Calculated properties

r2SCAN+rVV10 run on Br1 Cl2 Cs1 Ge1 (P3₁) (remark: without LO-TO splitting) finished: ω_max(Γ) = 281 1/cm
r²SCAN run on Be1 Ge1 O4 Pb1 (Cm) (remark: without LO-TO splitting) finished: ω_max(Γ) = 853 1/cm
r2SCAN+D4 run on zirconium tetrachloride (P2/c) (remark: without LO-TO splitting) finished: ω_max(Γ) = 406 1/cm
r2SCAN+rVV10 run on calcium zirconium borate (R3̄) (remark: without LO-TO splitting) finished: ω_max(Γ) = 1242 1/cm
r2SCAN+rVV10 run on K1 Li1 O6 P2 (P2₁/c) (remark: without LO-TO splitting) finished: ω_max(Γ) = 1306 1/cm
r2SCAN+rVV10 run on Ag1 Bi1 Na2 (Cmcm) (remark: without LO-TO splitting) finished: ω_max(Γ) = 188 1/cm
r2SCAN+rVV10 run on C2 O5 Ti1 (Imm2) (remark: without LO-TO splitting) finished: ω_max(Γ) = 1663 1/cm
r²SCAN run on NaBiCl4 (P-1) (remark: without LO-TO splitting) finished: ω_max(Γ) = 265 1/cm
r2SCAN+rVV10 run on AcOI (P4/nmm) (remark: without LO-TO splitting) finished: ω_max(Γ) = 435 1/cm
r2SCAN+rVV10 run on ferruccite (sodium tetrafluoroborate) (remark: without LO-TO splitting) finished: ω_max(Γ) = 1109 1/cm
r²SCAN run on dithallium tritelluride (Pnma) (remark: without LO-TO splitting) finished: ω_max(Γ) = 154 1/cm
r2SCAN+rVV10 run on Be1 Br3 Rb1 (Immm) (remark: without LO-TO splitting) finished: ω_max(Γ) = 570 1/cm
r2SCAN+rVV10 run on chalcopyrite AgGaS2 (I-42d) (remark: without LO-TO splitting) finished: ω_max(Γ) = 367 1/cm [measured: highest zone-centre phonon 368 cm⁻¹ (a transverse E mode)]
r2SCAN+rVV10 run on Hg2P3Cl (C2/c) (remark: without LO-TO splitting) finished: ω_max(Γ) = 464 1/cm
r²SCAN run on Li4TaAs3 (Ibca) (remark: without LO-TO splitting) finished: ω_max(Γ) = 411 1/cm
GGA-PBE run on sodium bismuth fluoride (P4/mmm) (remark: without LO-TO splitting) finished: ω_max(Γ) = 360 1/cm
r2SCAN+rVV10 run on hexagonal LaBr3 (P63/m) (remark: without LO-TO splitting) finished: ω_max(Γ) = 161 1/cm
r2SCAN+rVV10 run on potassium hexafluoroarsenate (R3m) (remark: without LO-TO splitting) finished: ω_max(Γ) = 729 1/cm [measured: KAsF6 (R-3): highest zone-centre phonon 703 cm⁻¹ (powder, infrared absorption)]
r²SCAN run on Hg3(SCN)Cl2 (I4/mmm) (remark: without LO-TO splitting) finished: ω_max(Γ) = 2204 1/cm
r2SCAN+rVV10 run on TlAl2AsSe6 (P1) (remark: without LO-TO splitting) finished: ω_max(Γ) = 406 1/cm
r²SCAN run on B16 Ba7 O31 (P1) (remark: without LO-TO splitting) finished: ω_max(Γ) = 1576 1/cm
r2SCAN+rVV10 run on 3R beta-CuSCN (R3m) (remark: without LO-TO splitting) finished: ω_max(Γ) = 2197 1/cm [measured: highest zone-centre phonon 2173 cm⁻¹ (3-layer polytype, powder, Raman)]
r2SCAN+rVV10 run on Zr7O9F10 (Pbam) (remark: without LO-TO splitting) finished: ω_max(Γ) = 853 1/cm
r2SCAN+rVV10 run on K2 Pd1 Te2 (Immm) (remark: without LO-TO splitting) finished: ω_max(Γ) = 199 1/cm